Simulation summary

formula; space group; system; method; remark; result; measured
ZrCu₆Al; #123; on the lattice of ZrNi6Al; rSCAN; -; density of electronic states g(E) within roughly 0.2 eV on either side of the Fermi level 0.487 states/eV per atom; -
Ba2MgInZn2Ga4; C222; -1.5% biaxial strain in the (001) plane; DFT (r2SCAN); -; "largest Ba–ligand distance in the first coordination shell 3.606 angstrom; strain perpendicular to the (001) plane 1.022 %"; -
AlGaS₃; #9; -; r2SCAN+D3(BJ)-ATM; doubtful: it includes the strain energy of another functional's geometry; ΔE_mix vs. Cc Ga₂S₃ and Cc Al₂S₃ 2.316 meV/atom; -
IrAl₅; #47; +2.4% biaxial strain in the (010) plane, other dimensions held; rev-vdW-DF2; -; density of electronic states g(E) within roughly 0.2 eV on either side of the Fermi level 0.370 states/eV per atom; -
aluminium orthovanadate; #216; -; PET-MAD-S 1.6 (machine-learned potential); -; bulk modulus 97 GPa; -
YCu₅As; #123; -; DFT (PBEsol); -; heat of formation 0.1 eV/atom; -
Sr₂Au₂Sn; #12; -; hybrid DFT (HSE06); -; atomic volume 28 Å3/atom; -
CuAgS₂C₂O₆F₆; #146; -; DFT (LDA); -; calculated energy band gap 1.9 eV; -
BaCaBeSb₂; #36; +1.6% biaxial strain in the (100) plane, other dimensions held; DFT (r2SCAN); -; "mean NN distance 2.941 angstrom; shortest center-to-vertex distance in the Sb coordination polyhedron 2.669 angstrom; largest Sb–ligand distance in the first coordination shell 2.732 angstrom"; -
L11 PtCu; #166; at 9 GPa; rev-vdW-DF2; -; "density of electronic states g(E) within roughly 0.2 eV on either side of the Fermi level 0.451 states/eV per atom; average Fermi velocity 7.090 10⁵ m/s"; -
Cu₂Bi₂O₂SSe; #99; -; MACE-MPA-0+D3(BJ) (machine-learned potential); -; minimum optical phonon frequency ω_min at the Γ point (imaginary modes negative) 54.28 cm⁻¹; -
Cs₄BiAsSb₄; #42; on the lattice of Fr4BiAsSb4; DFT (r2SCAN); -; minimum optical phonon frequency ω_min at the Γ point (imaginary modes negative) 10.65 cm⁻¹; -
zircon-type lutetium(III) phosphate; #141; -; hybrid DFT (HSE06); -; calculated energy band gap 8.0 eV; band gap 8.27 eV (approximate value)
germanium disulphide; #92; -; SevenNet-0 (machine-learned potential); -; heat of formation -0.3 eV/atom; GeS2 (P21/c): formation enthalpy -0.431 eV per atom (at 298 K, by fluorine bomb calorimetry)
CV₂; #164; +3% uniaxial strain along [0001]; DFT (LDA); -; minimum optical phonon frequency ω_min at the Γ point (imaginary modes negative) 224.7 cm⁻¹; -
BaRh₂Cd; #166; -; HISS; -; calculated energy band gap 0.0 eV; -